Calculated properties

Sr2ZrPtO6 (I4/m) | N12 | V/N 12.8 Å^3/atom
W2GaC (R3m) | DFT-LDA | formation enthalpy 0.00 eV atom⁻¹
Ti4CoCu8Al3 (P4/mmm) | EAM (force field) (remark: doubtful: it relaxed to a cell whose proportions differ from the given one's by over 8%) | C44 63.80 GPa | ν_H 0.347 | polycrystalline longitudinal sound velocity 4.526 km s⁻¹ | polycrystalline shear wave velocity 2.192 km s⁻¹ | Debye temperature from elastic constants 302.5 K
15R-SiC, +1.6% axial strain along [1-100] at fixed cross-section | DFT (PBEsol) | electron effective mass 0.34 m₀; vs experiment: unstrained SiC (15R, R3m): electron mass = 1 m_e
SrPbMo2O8 (I-4), -0.8% axial strain in the [001] direction | DFT (PBEsol) | V/N 14.5 Å^3/atom
Cd5ZnS2Te4 (Cm), under biaxial strain of +1.5% in the (001) plane | Stillinger-Weber (force field) | elastic strain energy 3.993 meV atom⁻¹ | average in-plane normal stress (+ tensile, − compressive) 1.415 GPa
PbTi3O7 (P21/m), -1.5% axial strain in the [010] direction | GFN1-xTB (tight binding) | calculated E_g 1.46 eV
CuTa2O6 (P42/mnm), -3% uniaxial strain along [110] | r2SCAN meta-GGA | max. atomic spin moment m_s 0.732 μB | elastic strain energy 1.931 meV atom⁻¹ | applied uniaxial stress (σ > 0 for tension) -4.262 GPa
TlAlPo2 (I4/mcm), +4.5% biaxial strain parallel to (001), zero out-of-plane strain | PET-MAD-S 1.6 (machine-learned potential) | elastic strain energy 19.11 meV atom⁻¹ | average in-plane normal stress (+ tensile, − compressive) 1.831 GPa
CaRuO4 (I41/amd), under biaxial strain of -3% in the (001) plane | HSE06 hybrid DFT | calculated smallest valence-to-conduction band gap at the same k-point 2.510 eV | max. atomic spin moment m_s 0.787 μB
wurtzite InP (P63mc) | OFR2 | calculated smallest valence-to-conduction band gap at the same k-point 0.817 eV; vs experiment: InP (P63mc): band gap = 1.42 eV (nanostructure, 300 K, photoluminescence)
FePd2Ga (P4/mmm) | DFT-LDA | formation enthalpy -0.27 eV atom⁻¹